Calculated properties

MoVTe4 (P-6m2) | WC | net moment: 0.15 μB/atom
ordered MnSe₀.₂₅Te₀.₇₅ (#99) | LAK (remark: not the ground state) | net moment: 1.32 μB/atom
Ni₃Pd₂Si₃As₆ (#217) | PBE | net moment: 0.00 μB/atom
GaMo₄Te₈ (#216), biaxially strained by +2% in the (001) plane | PBEsol | net moment: 0.07 μB/atom
CrWO₃F₂ (#11) | r2SCAN | net moment: 0.57 μB/atom
Fe₂Mn (#69) | AM05 | net moment: 1.63 μB/atom
MnTe (P63/mmc), +0.75% shear strain between [0001] and [1-100] | rSCAN | net moment: 0.00 μB/atom
MnSr₃O₄F (#9) | r2SCAN | net moment: 0.44 μB/atom
RuZrBa₂O₆ (#123), in the Sr₂ZrRuO₆ lattice | PBEsol (remark: doubtful: a missing or small moment may come from starting with too little spin, or none) | net moment: 0.03 μB/atom
L10 NiFe (P4/mmm) | PBEsol | net moment: 1.64 μB/atom; vs observed: NiFe (alloy, Fm-3m): saturation moment per atom = 1.64 μB (magnetic induction)
Co₂Li (#194), FM ordering | PBE | net moment: 1.03 μB/atom
MgGe2TiTe5 (P3m1), +0.75% shear strain between [1-100] and [0001] | rev-vdW-DF2 | net moment: 0.03 μB/atom
MnNa₃CPO₇ (#11) | LDA | net moment: 0.38 μB/atom
Ni₂La (#191), in the LaAg₂ lattice | PBEsol | net moment: 0.10 μB/atom
CuVBr₂F (#10), at 10 gigapascals | PBEsol | net moment: 0.58 μB/atom
HFeSe₂ (#63) | PBEsol | net moment: 0.15 μB/atom
PdFeMn (#107) | PBEsol | net moment: 0.00 μB/atom
AgCoAl (R3m) | PBE | net moment: 0.39 μB/atom
Fe₃Pt₂ (#139) | LDA | net moment: 1.71 μB/atom
NiCoFe₃ (#42), biaxially strained by -3.6% in the (100) plane | PBEsol | net moment: 1.94 μB/atom
Mn (#229), at 6 gigapascals | PBE (remark: doubtful) | net moment: 0.75 μB/atom
TiFe₂PbO₆ (#146), in the BaFe₂TiO₆ lattice | PBE+U | net moment: 0.00 μB/atom
A-Gd₂O₃ | LDA (VWN) | net moment: 2.80 μB/atom
VTiO₄ (#113), uniaxial [001] strain of -3%, laterally clamped | PBEsol | net moment: 0.17 μB/atom